Computed values

cubic perovskite BaMoO₃ (biaxially strained by +3.6% in the (001) plane) was studied in PBEsol, where its atomic volume equals 13.6 Å^3/atom.
YPt₂Si₂ (I4/mmm) was studied in PET-OMat-S (machine-learned potential), where its atomic volume equals 17.3 Å^3/atom.
Pb₃HgSe₂Te₂ (R3m) was studied in r²SCAN, where its atomic volume equals 30.9 Å^3/atom.
Within HSE06, AlScN₂ (C2/m) is found to have an atomic volume of 9.9 Å^3/atom.
KMgRhH₆ (F4̄3m) was studied in PBEsol, where its atomic volume equals 10.2 Å^3/atom.
Within LDA, MoSiGe (P3₂12) (pressurized to 9 GPa) is found to have an atomic volume of 13.2 Å^3/atom.
WRu₂Ga (P4/mmm) was studied in WC, where its atomic volume equals 14.1 Å^3/atom.
Within TPSS, PtCd3 (Pmmm) is found to have an atomic volume of 18.7 Å^3/atom.
Within rVV10, C15 NbCr2 (Fd-3m) is found to have an atomic volume of 14.1 Å^3/atom. Experiment gives NbCr2 (Fd-3m) a volume of 14.13 Å³/atom (diffraction).
Within AM05, Ti₂NbGe₆ (C222) is found to have an atomic volume of 15.6 Å^3/atom.
Ni₂B (I4/mcm) (biaxially strained by +1% in the (001) plane) was studied in r²SCAN, where its atomic volume equals 8.6 Å^3/atom. When unstrained Ni2B (I4/mcm) is measured, the volume is 8.82 Å³/atom (diffraction).
Within MN15, SrZnCdF6 (P312) (+2% biaxial strain in the (0001) plane) is found to have an atomic volume of 15.3 Å^3/atom.
Within PBEsol, Mg₂CdHgZnS₅ (Cm) is found to have an atomic volume of 22.7 Å^3/atom.
OsB (I4₁md) was studied in PET-OMAD-S (machine-learned potential), where its atomic volume equals 10.3 Å^3/atom.
D022 NbAl₃ (I4/mmm) (biaxially strained by -0.8% in the (110) plane) was studied in optB88-vdW, where its atomic volume equals 15.9 Å^3/atom.
LiO8 (P-1) was studied in HSE06+D3(BJ), where its atomic volume equals 10.4 Å^3/atom.
half-Heusler ZrCoSb was studied in PET-OMat-S (machine-learned potential), where its atomic volume equals 18.9 Å^3/atom.
Sc₃O₄Br (P4/mmm) was studied in PBEsol, where its atomic volume equals 14.1 Å^3/atom.
Ag₂CdSiSSe₃ (Cm) (biaxially strained by +2% in the (001) plane) was studied in PBEsol, where its atomic volume equals 24.3 Å^3/atom.
Within rVV10, MgV₂Br₆ (C2/m) (remark: not the ground state) is found to have an atomic volume of 26.1 Å^3/atom.
Li2Be2PAs (P4mm) was studied in r²SCAN, where its atomic volume equals 13.7 Å^3/atom.
Within PET-OMat-S (machine-learned potential), Ta₂Nb₂AsSb₃ (Pmm2) is found to have an atomic volume of 20.6 Å^3/atom.
Within PBEsol, Ca2LaNbO6 (R3) (-2% biaxial strain in the (0001) plane) is found to have an atomic volume of 13.9 Å^3/atom.
Within r²SCAN, CsWBr₆ (R3̄m) is found to have an atomic volume of 34.9 Å^3/atom.